formula & space group & system & theory & result & experiment \\
\hline
orthorhombic bismuth titanate & Aea2 & - & r2SCANh & calculated band gap 3.73 eV & band gap 3.33 eV (orthorhombic layered perovskite (Aurivillius), powder, UV-vis diffuse reflectance spectroscopy) \\
triclinic AgCs$_2$TaTe$_4$ & P$\bar{1}$ & - & r2SCAN+rVV10 & energy of formation -0.77 eV/atom & - \\
hexagonal B$_8$Mg$_3$Sc & P6/mmm & - & phonons alone in PBEsol, at 300 K & mean free path of electrons at 300 K 21.4 nm & - \\
hexagonal lutetium bismuthide & P$\bar{6}$m2 & temperature: 600, bands: hse06, doping: 20 & Boltzmann transport with scattering in proportion to the density of states (r2SCAN's bands fitted to HSE06's, without spin-orbit coupling) & Seebeck coefficient with 10²⁰ electrons per cm³ at 600 K, with scattering in proportion to the density of states 92 μV/K; Seebeck coefficient with 10²⁰ holes per cm³ at 600 K, with scattering in proportion to the density of states 26 μV/K & - \\
monoclinic Cu$_2$GeHgS$_3$Se & Cm & - & r2SCAN+rVV10 & density 5.86 g/cm³; energy above competing phases 26 meV/atom; cohesive energy 3.47 eV/atom & - \\
monoclinic Ag$_2$FeMg$_2$O$_{12}$P$_3$ & C2/c & - & r2SCAN+U & largest atomic moment 4.06 μB; magnetisation 0.00 T; lead of parallel spins over the best other order -9 meV per magnetic atom & - \\
trigonal Lu$_2$O$_2$Te & P$\bar{3}$m1 & - & r²SCAN & shear modulus 68 GPa; Young's modulus 169 GPa & - \\
GdFeO3-type BiO$_3$Rh & - & - & Meep, on r2SCAN with the gap of HSE06 & wire-grid extinction ratio at 193 nm 31.8 dB; wire-grid transmittance at 193 nm 25 % & - \\
γ-germanium monoselenide & P6$_3$mc & - & HSE & calculated least direct gap 0.42 eV & GeSe (Pnma): smallest direct gap 1.15 eV (single crystal, room-temperature absorption) \\
tetragonal LLF & P$\bar{4}$2c & - & r²SCAN & shear modulus 29 GPa; Young's modulus 80 GPa & - \\
orthorhombic iron tetraboride & - & species: O2 & r²SCAN & energy given off on taking up O2 10.54 eV per molecule; mass that the first step takes up as O2 8.1 % & - \\
monoclinic strontium gallate & P2$_1$/c & - & Meep, on r2SCAN with the gap of HSE06 & wire-grid extinction ratio at 193 nm 6.9 dB; wire-grid transmittance at 193 nm 64 % & - \\